Simulation summary

PBEsol predicts that Be2Ge2P3As (C2) has a volume per atom of 17.8 Å³/atom.
PET-OMat-S (machine-learned potential) predicts that Ti3Co2PtSi3 (titanium cobalt platinum silicide) (Cm, No. 8) has a volume per atom of 15.0 Å³/atom.
PET-MAD-S 1.6+D3(BJ) (machine-learned potential) gives BaLuAgS2Te (Cmcm) a volume per atom of 27.0 Å³/atom.
BEEF-vdW gives YPt3B2 (yttrium platinum boride) (P6/mmm, No. 191) a volume per atom of 14.4 Å³/atom.
BEEF-vdW predicts that thortveitite-type Sc2Ge2O7 (at 3 GPa) has a volume per atom of 12.7 Å³/atom.
PBEsol predicts that the Ti-Re-Al compound Ti3Re8Al (P3m1, No. 156) (-3% biaxial strain in the (0001) plane) has a volume per atom of 15.3 Å³/atom.
PET-OMat-S (machine-learned potential) predicts that BiTe (bismuth telluride) (Fm-3m, No. 225) (-1.5% biaxial strain in the (001) plane) has a volume per atom of 33.7 Å³/atom. In the lab, unstrained BiTe (Fm-3m) shows a volume of 33.85 Å³/atom (diffraction).
LAK gives TiTaNbN3 (titanium tantalum niobium nitride) (P3m1, No. 156) a volume per atom of 10.7 Å³/atom.